Calculated properties

| crystal | space group | system | theory | remark | result | experimental value |
|---|---|---|---|---|---|---|
| trigonal CsTlTiF₆ (cesium thallium titanium fluoride) | P3m1 | uniaxial strain ε = -2% along [11-20] | GGA-PBE | doubtful | harmonic average of the effective mass of holes over crystal directions 2.640 m_e | - |
| rhombohedral Zr₅Al₂C₃ (zirconium aluminum carbide) | R-3m | uniaxial strain ε = -0.8% along [0001] | PET-OMAD-S (machine-learned potential) | - | volume per atom 16 Å^3/atom | - |
| trigonal ordered ReSe₁.₅Te₀.₅ | P3m1 | - | r²SCAN | - | magnetization M 0.1 μ_B/atom | - |
| tetragonal Mn₂Ni intermetallic | I4/mmm | - | GGA-PBE | not the ground state | crystallographic density D_x 8.536 g cm⁻³; average nearest-neighbor distance 2.442 Å; lattice parameter along the a axis 2.442 Å; unit-cell parameter c 10.99 Å; average Mn-site bond length (12 nearest neighbors) 2.494 Å | - |
| CuAu-I ordered InGaAs2 | P-4m2 | - | PET-OMAD-S (machine-learned potential) | without LO-TO splitting | ω_max(Γ) 236 cm^-1 | - |
| Ti4CN3 | P4/mmm | - | PET-OMAD-S (machine-learned potential) | - | heat of formation -1.7 eV atom⁻¹ | - |
| CoCrCl₆ (cobalt chromium chloride) | - | free-standing 2D crystal | GGA-PBEsol | - | magnetization M 0.4 μ_B/atom | - |
| tetragonal CsPbBr₃ (cesium lead bromide) | I4/mcm | - | GGA-PBE | - | volume per atom 42 Å^3/atom | CsPbBr3 (Pnma): volume = 39.66 Å³/atom (293 K, diffraction) |